Calculated properties

| Crystal | Space group | System | experiment | Method | Volume [Å³ per atom] |
|---|---|---|---|---|---|
| RuPtO4 | Cmmm | (001)-plane biaxial strain: +2.4% | - | HISS | 11 |
| SnB2TiO6 | R-3 | (11-20)-plane biaxial strain: +0.8% | - | PBEsol | 11 |
| Ti2Pt2GeSi | P-4m2 | (001)-plane biaxial strain: +2.4% | - | TPSS | 17 |
| CdAlBiTe | R3m | - | - | LDA | 32 |
| NiLiZn5 | P4/mmm | - | - | PBEsol | 14 |
| RhPI2 | P3m1 | - | - | rVV10 | 27 |
| PtZn3 | I4/mmm | - | - | LDA | 13 |
| CaPb2F6 | Immm | - | - | SevenNet-0 (machine-learned potential) | 17 |
| orthorhombic zinc tin nitride | Pna21 | - | - | PET-MAD-S 1.6 (machine-learned potential) | 13 |
| GaAl5Sb6 | P3m1 | - | - | r2SCAN | 29 |
| sodium cadmium orthophosphate (NaCdPO4) | I-4 | (100)-plane biaxial strain: -3% | unstrained NaCdPO4 (Pna21): volume 12.71 Å³/atom (diffraction) | LDA | 14 |
| Si4GePd3 | R3 | - | - | PBEsol | 15 |
| La6LuScO2 | Fm-3m | - | - | HSEsol | 26 |
| SiSn | P-6m2 | P = 2 GPa | - | HSE06 | 26 |
| TiIrAgCu | F-43m | - | - | optB86b-vdW | 15 |
| Mg3VO4 | P2/c | - | - | r²SCAN+rVV10 | 9 |
| RhCu3Al4 | P4/mmm | - | - | optB86b-vdW | 13 |
| tin(IV) oxide (SnO2) | Ibam | - | SnO2 (P42/mnm): volume 11.91 Å³/atom (diffraction) | PET-OMAD-S (machine-learned potential) | 17 |
| Sn3Se4Te2 | P3m1 | P = 3 GPa | - | r²SCAN+D3(BJ)-ATM+SOC | 26 |
| W2ZnS4 | Fd-3m | - | - | r2SCAN | 18 |
| Pb3Hg2Se5 | R3m | - | - | PET-OMAD-S (machine-learned potential) | 34 |
| InAl3P3As | Pmm2 | - | - | GFN1-xTB (tight binding) | 23 |
| MgYNi2P2 | P-3m1 | - | - | HSE06 | 15 |
| K2Pb2S3 | C2/m | - | - | PET-MAD-S 1.6+D3(BJ) (machine-learned potential) | 31 |